Experimentally, AlSb (F-43m) has a volume of 28.86 Å³/atom (diffraction). SevenNet-0 (machine-learned potential) predicts that zincblende aluminum antimonide has a volume per atom of 30.2 Å^3/atom.

DFT (PBEsol) gives Mg₃PSb (Cmme) a volume per atom of 24.3 Å^3/atom.

revPBE+D3 gives an isolated sheet of Bi₄SeS₅ (Pm) (3-layer-thick film) (remark: doubtful) a VBM depth below vacuum of 5.50 eV.

r2SCAN meta-GGA predicts that the (110) facet of L10 AuCu (d_slab = 6.2 Å) has an E_vac − EF of 4.88 eV.

DFT-LDA gives the (010) surface of Sb4S3Te3 (C2/m) (8.1 Å film) an electron affinity (EA) of 4.30 eV.

r2SCAN meta-GGA gives Sn₂SiGe₇ (Cm) an a-axis length of 13.67 angstrom, a cell length b of 4.119 angstrom and a c of 10.10 angstrom.

DFT (PBE) gives Al substituting for Hg in Cd3HgS2Se2 (Pm) (1 in 4) (remark: doubtful) a substitutional energy of -1.39 eV.

r2SCAN meta-GGA predicts that luzonite-type InGa₃N₄ has a shear modulus (VRH average) of 92.04 GPa, a VRH Young's modulus of 235.8 GPa, an energy relative to the composition-weighted average of InN and GaN in their F-43m forms of 46.26 meV atom⁻¹, a νH of 0.281, an estimated Vickers hardness (empirical correlation) of 13.90 GPa and a polycrystalline longitudinal sound velocity of 6.876 km/s.

In the lab, YNi (Pnma) shows a volume of 20.34 Å³/atom (diffraction). DFT (PBE) gives FeB-type YNi (Pnma) a volume per atom of 20.3 Å^3/atom.

LAK gives ZrV₂W₃Si₃ (Amm2) a near-Fermi-level density of states (DOS, window half-width ≈ 0.4 eV) of 0.514 states/eV per atom.

PBE+D3(BJ) gives the (110) facet of sinoite (disilicon dinitride oxide) (d_slab = 4.7 Å) (remark: doubtful: it includes the strain energy of another functional's geometry) a surface energy σ of 2.01 J/m^2.

MACE-MPA-0 (machine-learned potential) gives BiGaO₃ (R3c) a volume per atom of 12.6 Å^3/atom.

In experiments on bulk Nb2O5 (orthorhombic T-phase, Pbam), the band gap is 3.42 eV (powder, UV-vis spectroscopy). PBE0@PBE gives the (010) facet of Nb₂O₅ (niobium pentoxide) (Pmmn) (d_slab = 12.9 Å) a theoretical bandgap energy of 3.81 eV.

MACE-MPA-0 (machine-learned potential) predicts that CrZrN₂ (P4/mmm) has a shear modulus (VRH average) of 100.8 GPa, a VRH Young's modulus of 261.9 GPa, an elastic stiffness coefficient c11 of 372.1 GPa, an elastic stiffness coefficient c12 of 170.7 GPa, an elastic stiffness coefficient c13 of 115.1 GPa and an elastic stiffness coefficient c33 of 413.4 GPa.

rVV10 gives Lu₂SO₂ (Ima2) a reciprocal of the direction-averaged inverse hole effective mass of 1.771 m₀.

In the lab, AlAs (F-43m) shows a density of 3.76 g/cm³ (zincblende). DFT (PBEsol) gives cubic aluminum arsenide a ρ of 3.691 g cm⁻³ and a mean bond length at the Al site for 4-fold coordination of 2.460 angstrom.

revPBE+D3(BJ) predicts that the (010) facet of BeZn₂S₂Se (Imm2) (d_slab = 11.1 Å) (remark: doubtful: it includes the strain energy of another functional's geometry) has a surface energy σ of 0.82 J/m^2.

r2SCAN meta-GGA gives a neutral Rb-site vacancy in CsRbClI (P4mm) (relative to the pure elements, supercell of 32 atoms) an energy of formation of 4.70 eV.

DFT (PBE) predicts that the (11-20) facet of Cd₂SSe (R-3m) (d_slab = 4.0 Å) has an electron affinity (EA) of 4.30 eV.

DFT-LDA gives a neutral Si-site vacancy (site 1 of 2) in GeSi₅N₈ (I-4) (28-atom supercell) a net spin magnetic moment per cell of 4 μB and a largest single-site spin moment (m_max) of 0.253 μB.

In experiments on NiSi (Pnma), the formation enthalpy is -86.3 kJ/mol. WC predicts that B20 NiSi (P213) (remark: doubtful: it includes the strain energy of another functional's geometry) has a ΔHf of -0.45 eV/atom.

DFT-LDA gives MoHf₂C₃ (P6₃mc) (remark: doubtful: the average over energy may be far from the value at the Fermi level itself, and can even change the other way) a near-Fermi-level density of states (DOS, window half-width ≈ 0.4 eV) of 0.657 states/eV per atom.

DFT (PBE) gives MoSn₃O₈ (Cmmm) a near-Fermi-level density of states (DOS, window half-width ≈ 0.4 eV) of 0.237 states/eV per atom, a spin polarisation near the Fermi level of 45.30 % and a largest single-site spin moment (m_max) of 1.315 μB.

DFT (PBE) predicts that the (11-20) facet of SnSi₂Ge₃ (P3m1) (8.1 Å slab, dangling bonds saturated with H) (remark: doubtful: it includes the strain energy of another functional's geometry) has an excess energy per unit surface area vs. the bulk and free H₂ molecules of 0.202 J/m^2.

PET-OMat-S (machine-learned potential) predicts that HfZr3Mn8 (P3m1) has a shear sound speed (polycrystalline) of 1.991 km/s and an elastic-constant Debye temperature TD of 276.2 K.

PET-OMat-S (machine-learned potential) predicts that W12TaMo (P-1) has a ΔHf of -0.04 eV/atom.

PBE+D3(BJ) predicts that 2H-WSSe has an a-axis length of 3.214 angstrom, a c of 12.42 angstrom, a ρ of 8.814 g cm⁻³, a mean nearest-neighbour distance of 2.452 angstrom and an average layer spacing d_avg of 6.212 angstrom.

MACE-MPA-0 (machine-learned potential) predicts that Sn₃Si₂GeO₁₂ (P2) has a volume per atom of 15.0 Å^3/atom.

DFT (PBEsol) gives Pt-site Ga in IrPt₄ (I4/m) (25% Ga substitution) a near-Fermi-level density of states (DOS, window half-width ≈ 0.4 eV) of 0.970 states/eV per atom.

DFT-LDA predicts that a neutral F-site vacancy (site 2 of 2) in KFeF₃ (potassium iron(II) fluoride) (I4/mcm) (30-atom supercell) has a near-Fermi-level density of states (DOS, window half-width ≈ 0.4 eV) of 0.677 states/eV per atom, a spin polarisation near the Fermi level of -99.76 %, a net spin magnetic moment per cell of 23 μB and a largest single-site spin moment (m_max) of 3.607 μB.

PBE+D3(BJ) gives S-site Se in 2H-tantalum disulfide (1 of 16 replaced) a substitutional energy of 0.54 eV.

r2SCAN+D3(BJ) predicts that Mo₄Se₃S₅ (Cm) has an a-axis length of 25.83 angstrom, a cell length b of 3.218 angstrom and a c of 5.565 angstrom.